Simulation summary

crystal	space group	system	method	remark	result	expt.
SrAgZn	P4/nmm	-	HSE06	-	computed band gap 0.00 eV	-
AuCd2InSe4	Cm	-	HISS	doubtful	directional harmonic mean hole mass ⟨1/mh*⟩⁻¹ 0.306 m_0	-
GaAl2N3	Immm	-	r²SCAN	-	theoretical density 5.315 g/cm3; average distance from each atom to its closest neighbor 2.025 Å; a-axis lattice constant 2.900 Å; lattice constant b 4.102 Å; c 8.706 Å; mean bond length between the N site and its 6 nearest neighbours 2.051 Å	-
Mg3HgTe4	P-43m	at 8 gigapascals	r²SCAN	-	volume per atom 29.4 Å³ per atom	-
Sn2Cd2STe2Se	Pm	-	r²SCAN	-	density of states within about 0.2 eV of the Fermi energy 0.150 states/eV per atom	-
ilmenite CdSnO3	-	-	PBEsol	doubtful	εs 12.8	-
Al4S4TeSe	Imm2	-	r²SCAN+D4	-	ω_max(Γ) of the simulation cell 498.6 cm^-1; mixing enthalpy with respect to I41md Al2S2Se and I41md Al2S2Te 1.498 meV per atom	-
HfMnPt2	I4/mmm	-	PBEsol+DMFT	-	maximum long-time d-shell magnetic moment in the paramagnetic phase 3.607 μ_B; max. instantaneous d moment 3.743 μ_B	-
Ta3Mo3Pt2	R32	-	WC	-	computed band gap 0.00 eV	-
TiCuIn	P6_3mc	constrained to the HfCuIn lattice	r²SCAN	-	frequency of the lowest Γ-point optical mode (negative values denote imaginary frequencies) 80.47 cm^-1	-
LiCuSc2Se4	I-42m	-	HSE12	-	frequency of the lowest Γ-point optical mode (negative values denote imaginary frequencies) 61.11 cm^-1	-
P2S3	Pnma	-	r²SCAN+D3(BJ)	-	computed smallest direct gap 1.044 eV	-
CsRbNa2S2	P4mm	-	r²SCAN	-	electron band mass 0.30 m_0	-
Y4Hf3ZrPb4	C2/m	-	r²SCAN	without LO-TO splitting	maximum zone-center phonon frequency (no LO-TO splitting) 166 cm^-1	-
InBiO4	P2/c	-	PBEsol	-	formation energy from the elements -1.18 eV atom⁻¹	-
MgTiF6	Fm-3m	-	HLE17	doubtful	directional harmonic mean hole mass ⟨1/mh*⟩⁻¹ 3.930 m_0	-
PdCd2	P-3m1	-	LDA	without LO-TO splitting	maximum zone-center phonon frequency (no LO-TO splitting) 186 cm^-1	-
MgZnO2	P3m1	ε = +4.5% along [0001], all other strain components zero	M06-2X	-	computed band gap 6.55 eV	MgZnO2 (alloy, P63mc): band gap 4.5 eV (film)
GeSi4C5	Imm2	-	PBEsol	doubtful	direction-averaged optical dielectric constant 7.270; κl,avg (300 K) 168.6 W/m-K; Tr(κL)/3 at 300 K with zero isotopic mass variance 209.1 W/m-K; directionally averaged long-wavelength refractive index 2.696	-
BSb	P63mc	-	LDA	-	computed band gap 0.79 eV	-
FeSi	Pm-3m	-	HSE12s	doubtful: the average over energy may be far from the value at the Fermi level itself, and can even change the other way	density of states within about 0.2 eV of the Fermi energy 0.051 states/eV per atom	-
ZrNb	P4/nmm	-	r²SCAN	-	electrical resistivity at 300 K 46.7 μΩ cm	Nb0.5Zr0.5 (alloy, Im-3m): resistivity 63 μΩ cm (polycrystal, 273 K, alloy wire)
L21 TiCo2Al	-	+2% [110] uniaxial strain	r²SCAN	-	volume per atom 12.3 Å³ per atom	-
Be5CdTe6	P31m	-	PBEsol+D3(BJ)+U+SOC	-	directional harmonic mean hole mass ⟨1/mh*⟩⁻¹ 0.289 m_0	-